## 3C-silicon carbide (F-43m, #216)
PET-OMAD-S (machine-learned potential) results
volume: 10 Å³ per atom
measured: volume 10.35 Å³/atom (diffraction)

## BeTe (F-43m), +1.2% biaxial strain in the (110) plane
DFT-PBEsol results
volume: 22 Å³ per atom

## Mo₂NP (P-6m2, #187)
PET-MAD-S 1.6 (machine-learned potential) results
volume: 12 Å³ per atom

## Nb₃Au₅ (Im-3m, #229)
PET-OMAD-S (machine-learned potential) results
volume: 17 Å³ per atom

## AlBAs₂ (P-4m2, #115)
PET-OMAD-S (machine-learned potential) results
volume: 18 Å³ per atom

## lithium metal (Li) (Fm-3m, #225), under biaxial strain of +1.2% in the (110) plane
DFT-PBEsol results
volume: 20 Å³ per atom
measured: unstrained Li (Fm-3m): volume 21.35 Å³/atom (diffraction)

## trigonal LN, under 4 GPa
DFT-PBE results
volume: 11 Å³ per atom
measured: LiNbO3 (R3c) at ambient pressure: volume 10.62 Å³/atom (300 K, diffraction)

## anatase titania, under biaxial strain of +2% in the (001) plane
DFT-r2SCAN results
volume: 12 Å³ per atom
measured: unstrained TiO2 (I41/amd): volume 11.17 Å³/atom (diffraction)

## yttrium disilicide (YSi₂) (I4/mmm, #139)
DFT-PBEsol results
volume: 21 Å³ per atom
measured: YSi2 (P6/mmm): volume 17.53 Å³/atom (diffraction)

## ZrW2 (Fd-3m)
DFT-r2SCAN results
volume: 19 Å³ per atom
measured: volume 18.36 Å³/atom (diffraction)

## bcc tin (Im-3m, #229)
PET-MAD-S 1.6 (machine-learned potential) results
volume: 27 Å³ per atom
measured: Sn (I41/amd): volume 27.06 Å³/atom (298 K, diffraction)

## c-boron phosphide, under 20 GPa
PET-MAD-S 1.6 (machine-learned potential) results
volume: 11 Å³ per atom
measured: BP (F-43m) at ambient pressure: volume 11.77 Å³/atom (diffraction)